Computed values

compound & space group & system & theory & remark & volume per atom [Å3/atom] & experiment \\
\hline
magnesium cadmium zinc oxide (Mg$_{2}$Cd$_{3}$ZnO$_{6}$) & C2 & - & r²SCAN+D3(BJ) & - & 17 & - \\
CsCu$_{3}$SSe & P3m1 & - & HSE06 & - & 30 & - \\
palladium nickel germanide (PdNiGe) & P4/nmm & uniaxial strain ∥ [110]: +1% & LDA & - & 13 & - \\
Co-Pt compound CoPt$_{2}$ & Immm & - & PBEsol & - & 14 & - \\
Cd$_{3}$Ga$_{3}$Sb$_{3}$Se$_{2}$S & Cm & - & MACE-MPA-0 (machine-learned potential) & - & 29 & - \\
trigonal Se & P3121 & - & PBEsol+D3 & doubtful: it relaxed to a cell whose proportions differ from the given one's by over 8% & 23 & volume = 27.26 Å³/atom (diffraction) \\
NbCuNi6 & Cmmm & at 8 GPa & AM05 & - & 11 & - \\
Na2TiTeO6 & R-3 & - & CAM-B3LYP+SOC & - & 11 & - \\